DFT results

According to OFR2, a substitutional palladium impurity at the platinum site in Sc3Pt2Au in P4/mmm (1 of 8 replaced) has a density of states within about 0.4 eV of the Fermi level of 0.629 states/eV per atom. At the optB88-vdW level, a substitutional indium impurity at the magnesium site in MgLaSn in P63/mmc (1 of 12 replaced) shows a density of states within about 0.4 eV of the Fermi level of 0.582 states/eV per atom. According to r²SCAN, neutral ruthenium on the cobalt site in MnRuCoGa in F-43m (32-atom supercell) (remark: doubtful) has a density of states within about 0.4 eV of the Fermi level of 0.763 states/eV per atom, a spin polarisation near the Fermi level of 51.93 %, a net spin moment of the cell of 25.2 μB and a largest spin moment on one atom of 3.098 μB. According to OFR2, neutral phosphorus on the indium site (4-fold site) in In2Al2N3P in P3m1 (32-atom supercell) has a density of states within about 0.4 eV of the Fermi level of 0.077 states/eV per atom. According to OFR2, Nb4NiAs in P4/mcc has a density of states within about 0.4 eV of the Fermi level of 0.867 states/eV per atom. At the rev-vdW-DF2 level, a substitutional gallium impurity at the aluminum site in cubic Pt3Al (1 of 8 replaced) shows a density of states within about 0.4 eV of the Fermi level of 0.580 states/eV per atom. At the revTPSS level, a substitutional germanium impurity at the aluminum site (site 2 of 5) in CoAl7 in P2/m (7.14% Ge doping) shows a density of states within about 0.4 eV of the Fermi level of 0.436 states/eV per atom. According to GGA-PBEsol, neutral bismuth on the gold site in AuSnBi in F-43m (24-atom supercell) has a density of states within about 0.4 eV of the Fermi level of 0.365 states/eV per atom. At the r2SCAN+D3(BJ) level, Sc4CP2 in Pbam shows a density of states within about 0.4 eV of the Fermi level of 0.612 states/eV per atom. According to MS-B86bl, Sc13WSi14 in C2 has a density of states within about 0.4 eV of the Fermi level of 0.490 states/eV per atom. At the GGA-PBEsol level, a substitutional lead impurity at the tin site in VSnO2 in R-3m (25% Pb doping) shows a density of states within about 0.4 eV of the Fermi level of 0.723 states/eV per atom, a spin polarisation near the Fermi level of 85.01 %, a net spin moment of the cell of 7.222 μB and a largest spin moment on one atom of 1.495 μB. According to HSE06, a substitutional rhodium impurity at the iridium site (site 1 of 3) in MgSc6Ir5 in C2/m (1 of 10 replaced) has a density of states within about 0.4 eV of the Fermi level of 0.277 states/eV per atom. At the r²SCAN level, a neutral Zn vacancy (5-fold site) in Sr3YZn4 in P4/mmm (32-atom cell) shows a density of states within about 0.4 eV of the Fermi level of 0.701 states/eV per atom. According to MS-B86bl, a substitutional cobalt impurity at the copper site (9-fold site) in SrNi4Cu8 in I4/mmm (12.5% Co doping) has a density of states within about 0.4 eV of the Fermi level of 0.640 states/eV per atom, a spin polarisation near the Fermi level of -30.49 %, a net spin moment of the cell of 2.866 μB and a largest spin moment on one atom of 1.935 μB. According to optB88-vdW, Al substituting for Ge (4-fold site) in La2Zn4SnGe3 in C222 (1 in 9) has a density of states within about 0.4 eV of the Fermi level of 0.404 states/eV per atom. According to r2SCAN+SOC, a neutral C vacancy (site 1 of 2) in ZrNb2C3 in Immm (30-atom cell) has a density of states within about 0.4 eV of the Fermi level of 0.301 states/eV per atom. According to r2SCAN+D3(BJ), neutral hafnium on the iridium site in Hf3Ir2Au3 in P-62m (24-atom supercell) (remark: doubtful) has a density of states within about 0.4 eV of the Fermi level of 0.537 states/eV per atom. At the r²SCAN level, a substitutional erbium impurity at the molybdenum site in β-MoGe2 (1 of 9 replaced) (remark: doubtful) shows a density of states within about 0.4 eV of the Fermi level of 0.331 states/eV per atom. According to r²SCAN, USbTe in P4/nmm has a density of states within about 0.4 eV of the Fermi level of 0.922 states/eV per atom, a spin polarisation near the Fermi level of 79.79 % and a largest spin moment on one atom of 2.623 μB. As measured, it has an ordered moment of 1.93 μB (tetragonal P4/nmm, single crystal, for U, magnetization). At the MS2 level, Ta substituting for Ti (11-fold site) in Ti2Sn in P63/mmc (1 in 24) shows a density of states within about 0.4 eV of the Fermi level of 0.888 states/eV per atom. At the r²SCAN level, a substitutional strontium impurity at the calcium site (12-fold site) in Ca3Cu in P4/mmm (1 of 24 replaced) shows a density of states within about 0.4 eV of the Fermi level of 0.878 states/eV per atom. At the GGA-PBEsol level, a sheet of Sc2PTe2 shows a density of states within about 0.4 eV of the Fermi level of 0.509 states/eV per atom. At the HSE06 level, a substitutional zinc impurity at the aluminum site (site 1 of 4) in Co5Cu2Al7 in P4/mmm (14.3% Zn doping) shows a density of states within about 0.4 eV of the Fermi level of 0.207 states/eV per atom. According to GGA-PBEsol, Mg3PdAu5Zn3 in Imm2 has a density of states within about 0.4 eV of the Fermi level of 0.265 states/eV per atom and a highest zone-centre vibration of the computed cell of 273.4 cm⁻¹. At the r²SCAN level, Sc2Co3Si in P63/mmc shows a density of states within about 0.4 eV of the Fermi level of 0.928 states/eV per atom. According to HSE12s, Ba4Sr4Ca5 in P-1 has a density of states within about 0.4 eV of the Fermi level of 1.217 states/eV per atom. According to HSE06, Hf substituting for Ti (14-fold site) in Ti4Ru5Al in P4/mmm (5% Hf) has a density of states within about 0.4 eV of the Fermi level of 0.181 states/eV per atom. According to optB88-vdW, a substitutional tungsten impurity at the tantalum site in SrTa3O6 in R3m (1 of 15 replaced) has a density of states within about 0.4 eV of the Fermi level of 0.396 states/eV per atom. According to r²SCAN, YSc6Se8 in I4/mmm has a density of states within about 0.4 eV of the Fermi level of 0.525 states/eV per atom. At the GGA-PBEsol level, a neutral nickel-site vacancy in CoNiCu2 in R3m (36-atom supercell) shows a density of states within about 0.4 eV of the Fermi level of 0.878 states/eV per atom, a spin polarisation near the Fermi level of -56.96 %, a net spin moment of the cell of 19.3 μB and a largest spin moment on one atom of 1.722 μB. According to r2SCAN+D3(BJ), P substituting for Se (site 5 of 7) in V2Sn2SSe7 in Cm (7.14% P) has a density of states within about 0.4 eV of the Fermi level of 0.406 states/eV per atom, a spin polarisation near the Fermi level of 44.38 %, a net spin moment of the cell of 3.217 μB and a largest spin moment on one atom of 1.286 μB. According to r2SCAN+SOC, CaPtAl3 in Fmm2 has a density of states within about 0.4 eV of the Fermi level of 0.413 states/eV per atom.